Calculated properties

1. LiH2OCl [Cmcm], on the lattice of LiH2OBr: HSE06@PBE theoretical band gap 6.53 eV
2. ordered ScGa0.5Al0.5S3 [R3]: PBEsol (remark: without LO-TO splitting) maximum zone-center phonon frequency (no LO-TO splitting) 355 1/cm
3. molybdenum(IV) telluride, freestanding sheet, uniaxially strained in-plane by -1.6%, normal to a shortest lattice vector: PBEsol ⟨d_NN⟩ 2.695 Å, separation of the outermost nuclei along the surface normal 3.628 Å, shortest Mo–neighbor distance in the first coordination shell 2.695 Å, d_max from Mo to its first coordination shell 2.706 Å, in-plane transverse strain 0.371 %
4. ordered Si0.5Sn0.5 [P3m1]: r2SCAN volume 27.2 Å^3/atom
5. InGaMgO4 [R3m], +1% [0001] uniaxial strain: PBEsol E_strain 0.567 meV per atom, uniaxial stress σ (positive in tension) 1.720 GPa
6. ordered CuGa0.5Al0.5O2 [P-3m1], +3.6% (10-10) biaxial strain: GW (G0W0@PBE) theoretical band gap 2.08 eV; vs measured: unstrained CuGa0.5Al0.5O2 (alloy, R-3m): band gap 2.84 eV (optical absorption)
7. scandium orthotantalate [I4_1md]: PET-OMat-S (machine-learned potential) volume 12.2 Å^3/atom
8. GeSb2SeTe3 [R3m], -0.5% (0001) biaxial strain: rVV10 volume 31.2 Å^3/atom
9. ordered CdSe0.25Te0.75 [Pmm2], -1.5% (100) biaxial strain: Stillinger-Weber (force field) volume 31.7 Å^3/atom
10. LaLuTa2O8 [P2]: PBEsol electron effective mass m* 1.78 m_e
11. Sr2PH [P4/mmm]: PBEsol DOS near E_F (about ±0.2 eV) 0.060 states/eV per atom
12. TaIrCoAl [P4mm]: PBEsol min. optical phonon freq. at Γ (imag. as negative) 122.6 1/cm
13. Pt2Pd3Ge2Si3 [P3m1], external pressure of 5 GPa: r2SCAN (V − V_0)/V_0 -3.708 %
14. Rh2Co3Al5 [P-6m2]: PBE ρ_calc 6.134 g cm⁻³, ⟨d_NN⟩ 2.580 Å, lattice constant a 2.732 Å, lattice parameter c 21.67 Å, mean Rh-site bond distance (CN = 12) 2.662 Å
15. ordered W0.5Mo0.5S0.75Se1.25 [P3m1], external pressure of 6 GPa: PET-OMAD-S+D3(BJ) (machine-learned potential) volume 16.7 Å^3/atom
16. La2YAl3O9 [Cmmm]: optB88-vdW electron effective mass m* 0.53 m_e
17. ordered SrHf0.5Zr0.5O3 [P4/mbm], -2.4% (001) biaxial strain: PBE out-of-plane strain ε_⊥ for the (001) orientation 1.352 %
18. PtCoAl4 [P4/mmm]: MACE-MPA-0 (machine-learned potential) Hill-averaged shear modulus G_H 60.85 GPa, Young's modulus (Voigt–Reuss–Hill average) 159.3 GPa, single-crystal elastic constant C11 256.5 GPa, single-crystal elastic constant C12 54.87 GPa, single-crystal elastic constant C13 85.81 GPa, single-crystal elastic constant C33 294.7 GPa
19. LiMn2InTe4 [I-42m]: HSE06 theoretical band gap 2.30 eV
20. InBAs2 [P-4m2], +3% (001) biaxial strain: r2SCAN min. optical phonon freq. at Γ (imag. as negative) 87.16 1/cm
21. Si2GeSn [P3m1], -1.5% uniaxial strain along [11-20]: LDA mean strain normal to the load axis 0.361 %
22. YCr4Al8 [I4/mmm]: PBE largest local magnetic moment (spin contribution) 0.920 Bohr magnetons
23. Sb2SeTe2, freestanding sheet, isotropic in-plane strain of -0.5%: PBE VBM depth below vacuum 4.96 eV
24. hafnium(IV) sulfide [P-3m1], in the HfSe2 lattice: PBE+D3(BJ) single-crystal elastic constant C33 9.17 GPa, single-crystal elastic constant C44 5.24 GPa
25. Ni3Fe [R-3m], +1% uniaxial strain along [11-20]: PBEsol total magnetic moment per atom 1.07 μB per atom; vs measured: unstrained Ni3Fe (Cu3Au type, Pm-3m): saturation moment per atom 1.2 μB (0 K, ordered state)
26. GeBiSbS4 [R3m]: rev-vdW-DF2 volume 23.8 Å^3/atom
27. MgZn2O3 [Cm], Cm-ordered, unlike-pair fraction 44%: LDA volume 11.4 Å^3/atom
28. Sc2AlN3 [Immm]: PBEsol volume 10.3 Å^3/atom
29. Ta4NbC5 [I4/mmm], +1.2% shear strain between [001] and [110]: PET-OMat-S (machine-learned potential) E_strain 0.658 meV per atom, τ_shear 1.598 GPa
30. PbGe4Se2Te3 [Cm]: PET-MAD-S 1.6 (machine-learned potential) bulk modulus 28 GPa
31. ordered Si0.5Ge0.5C7 [Imm2]: PET-OMAD-S (machine-learned potential) volume 7.0 Å^3/atom
32. W5Mo2N7 [P-6m2], +1% [0001] uniaxial strain: MS2 DOS near E_F (about ±0.4 eV) 0.530 states/eV per atom